When Mg4Te3S (Pmm2) is calculated with r2SCAN+rVV10, the modulus of rigidity (G) is 15 GPa and the tensile modulus is 40 GPa.

When Ag1 Sn2 Te3 (Immm) is calculated with r2SCAN+rVV10, the heat of formation is -0.22 eV atom⁻¹.

We ran derived from a search for surface states (r2SCAN) on Be1 Cd4 S5 (I-4) (remark: may differ on a face or cut of like energy) and found that its surface-to-bulk band gap ratio (semilocal DFT) is 99 %.

We ran DFT-r2SCAN on Ge4 O10 Ti1(112) (P-1) and found that its surface energy γ is 0.90 J/m2.

We ran r2SCAN+rVV10 on As1 Ir3 Se7(3-2-12) (R3) (remark: may be polar) and found that its surface energy γ is 1.27 J/m2.

We ran DFT-r2SCAN on ordered W₀.₅Mo₀.₅O₃ (Amm2) and found that its modulus of rigidity (G) is 60 GPa and its tensile modulus is 155 GPa.

When Nb2 O7 Sr2 (Cmc2₁) is calculated with DFT-HSE06, the net spin moment is 0.00 μB per atom.

We ran DFT-r2SCAN on Ca8 O1 (Fm-3m) (non-spin-polarized) and found that its cell volume per atom is 35.2 A^3/atom.

Experiment gives Ge (Fd-3m) a volume of 22.63 Å³/atom (diffraction). When 4H-Ge (P6₃/mmc) is calculated with DFT-r2SCAN, the cell volume per atom is 22.9 A^3/atom.

When CaSeO3 (P21/c) is calculated with DFT-r2SCAN, the net spin moment is 0.00 μB per atom.

When murdochite-type Mg₆MnO₈(111) (on: anion) is calculated with DFT-r2SCAN, the H adsorption energy at an anion site is -1.57 eV.

Measurements on ZrFe2 (Fd-3m) find a net moment of 1.15 μB/atom (at 4.2 K, from the saturation magnetisation, on a single crystal). When C14 ZrFe₂ is calculated with DFT-r2SCAN, the net spin moment is 1.22 μB per atom.

When Ba2GdTaO6 (I4/m) is calculated with DFT-r2SCAN, the cell volume per atom is 15.4 A^3/atom.

We ran DFT-r2SCAN on Ag1 Pd6 Ta1 (P4/mmm) and found that its cell volume per atom is 15.4 A^3/atom.

We ran r2SCAN+rVV10 on Br6 Gd1 Li3 (C2) and found that its mass density is 4.22 g/cm^3, its formation energy ΔE_cp relative to the most competing phases is 16 meV per atom and its atomisation energy per atom is 3.68 eV atom⁻¹.

When B2 Ca1 K1 Pt6 (P6/mmm) is calculated with r2SCAN+rVV10, the mass density is 13.78 g/cm^3, the formation energy ΔE_cp relative to the most competing phases is 5 meV per atom, the atomisation energy per atom is 5.82 eV atom⁻¹ and the N(E_F) is 0.25 per eV per atom.